Calculated properties

Within r²SCAN, LaNiO6Br (P312) (with the lattice vectors of LaNiO6I) is found to have a c44 of 43.85 GPa, a max. atomic spin moment ms of 1.670 μB, a ν (Hill average) of 0.299, a polycrystalline longitudinal sound velocity of 5.767 km s⁻¹, a speed of sound (shear waves, polycrystal) of 3.087 km s⁻¹ and a θD from the mean sound velocity of 431.7 K.
VInO3 (P63/mmc) was studied in MACE-MPA-0 (machine-learned potential), where its wavenumber of the lowest-lying optical phonon at the Brillouin zone centre (negative if imaginary) equals -156.0 cm-1.
Within PBEsol, Co7Sn (Fm-3m) is found to have a spin polarization around the Fermi energy of -67.43 %, a shear modulus (VRH average) of 82.89 GPa, a VRH-averaged elastic modulus E of 219.2 GPa, a c11 of 265.7 GPa, a c12 of 175.0 GPa and a c44 of 124.1 GPa.
Ru2B3 (P63/mmc) (at 15 GPa) was studied in r²SCAN+rVV10, where its volume equals 8.9 Å³/atom. Experiment gives Ru2B3 (P63/mmc) at ambient pressure a volume of 9.36 Å³/atom (diffraction).
Within LDA, RhNi7 (Fm-3m) (biaxial ε∥ = -2.4%, (001) plane) is found to have a strain energy of 12.85 meV per atom and an average of the two in-plane principal stresses (tension taken as positive) of -8.483 GPa.
In3AlGaPAs4 (C2) (biaxial ε∥ = -4.5%, (100) plane) was studied in PET-MAD-S 1.6 (machine-learned potential), where its strain energy equals 30.21 meV per atom and its average of the two in-plane principal stresses (tension taken as positive) equals -4.481 GPa.
Within PET-MAD-S 1.6 (machine-learned potential), ScHfRuIn (P4mm) (remark: doubtful: it relaxed to a cell whose proportions differ from the given one's by over 8%) is found to have a volume of 19.8 Å³/atom.
Within PBEsol, Rb2NaBi (P63/mmc) (on the lattice of K2NaBi) is found to have a c44 of 7.29 GPa, a ν (Hill average) of 0.280, a polycrystalline longitudinal sound velocity of 2.639 km s⁻¹, a speed of sound (shear waves, polycrystal) of 1.459 km s⁻¹ and a θD from the mean sound velocity of 142.9 K.
RbVP2O8 (C2/m) was studied in PBEsol (remark: doubtful), where its average high-frequency dielectric constant equals 4.744 and its mean long-wavelength refractive index equals 2.178.
Within HSE06, Ni2Cu2InSn (P-6m2) is found to have an electronic DOS in a window of about ±0.2 eV centered on the Fermi energy of 0.261 states/eV per atom.
Ga4PAs3 (Amm2) was studied in PET-OMAD-S+D3(BJ) (machine-learned potential), where its θD from the mean sound velocity equals 329.3 K.
Ba3ZnSe4 (R-3c) ([0001] axis strained uniaxially by +0.8%) was studied in evGW@r²SCAN, where its optical absorption threshold at 10 per micron equals 3.929 eV, its reflectance R at λ = 589 nm equals 15.19 %, its index of refraction at 589 nm equals 2.277, its k (589 nm) equals 0.000, its index of refraction at 193 nm equals 2.802 and its k (193 nm) equals 1.451.
HfCo4Zn2Ge (P4/mmm) (on the lattice of HfRu4Zn2Ge) was studied in r²SCAN, where its electronic DOS in a window of about ±0.2 eV centered on the Fermi energy equals 0.689 states/eV per atom, its spin polarization around the Fermi energy equals -25.28 % and its max. atomic spin moment ms equals 0.984 μB.
MnGaB (Cmmm) was studied in PBEsol, where its K0 equals 183 GPa.
Within optB88-vdW, RbBiH6 (Pmmm) (at 2.5 GPa) is found to have a volume of 15.1 Å³/atom.
Within MACE-MPA-0 (machine-learned potential), BiCuO2 (R-3m) is found to have an enthalpy of formation of -1.00 eV per atom.
Within MACE-MPA-0 (machine-learned potential), VRu3 (Pm-3m) is found to have a K0 of 262 GPa.
Within r²SCAN, Zn8S5Se2Te (P3m1) (biaxial ε∥ = -1.5%, (0001) plane) is found to have a median energy of optical excitations of 6.267 eV, a strain energy of 4.670 meV per atom and an average of the two in-plane principal stresses (tension taken as positive) of -2.304 GPa.
SrVAlS4 (P4/nbm) was studied in HSE06, where its enthalpy of formation equals -1.58 eV per atom.
K4Ta3NbO12 (Im-3m) (biaxial ε∥ = -2%, (111) plane) was studied in r²SCAN, where its volume equals 12.5 Å³/atom.
Within PET-OMAD-S (machine-learned potential), B1 indium phosphide is found to have a volume of 20.4 Å³/atom. In the lab, InP (F-43m) shows a volume of 25.03 Å³/atom (diffraction).
Within PBE0, SnCd4S3Se2 (R3m) is found to have a calculated lowest direct band-gap energy E_dir of 2.119 eV.
HfNbS3Te (P3m1) ([1-100] axis strained uniaxially by -1.5%) was studied in rev-vdW-DF2, where its volume equals 21.9 Å³/atom.
Within HSE06, orthorhombic-I HfO2 (Pbca) (+1% uniaxial strain along [100]) is found to have a calculated band-gap energy of 5.92 eV. When unstrained HfO2 (phase not stated) is measured, the band gap is 5.68 eV (approximate value).
Within PBEsol, Li2MnZrSe4 (P2/m) (ferromagnetic) is found to have an enthalpy of formation of -1.06 eV per atom.
CsZnP (P-6m2) (uniaxial strain ∥ [1-100]: -2.4%, transverse dimensions constant) was studied in r²SCAN, where its strain energy equals 5.290 meV per atom and its σ_uniaxial (tensile > 0) equals -2.551 GPa.
ZrFeCo4 (F-43m) (-1.2% biaxial strain in the (001) plane) was studied in EAM (force field), where its strain energy equals 2.705 meV per atom and its average of the two in-plane principal stresses (tension taken as positive) equals -2.926 GPa.
Within PBEsol+DMFT, C10H22MnN4O16P4 (P-1) (at 5 GPa) is found to have a largest persistent d-electron local moment in the paramagnet of 4.844 μB and a maximum instantaneous local moment of a d shell of 4.860 μB.
Within SevenNet-l3i5 (machine-learned potential), Co4Ag3 (R-3m) is found to have a volume of 14.0 Å³/atom.
Ir2PtNi (Cmcm) was studied in vdW-DF2 (remark: doubtful: the average over energy may be far from the value at the Fermi level itself, and can even change the other way), where its electronic DOS in a window of about ±0.2 eV centered on the Fermi energy equals 1.361 states/eV per atom.
CrZn12 (Im-3) was studied in PBEsol (remark: not the ground state), where its K0 equals 86 GPa.
In3Ga3NP4As (P1) (under biaxial strain of +1.5% in the (010) plane, other dimensions fixed) was studied in PET-OMAD-S+D3(BJ) (machine-learned potential), where its strain energy equals 5.260 meV per atom and its average of the two in-plane principal stresses (tension taken as positive) equals 2.642 GPa.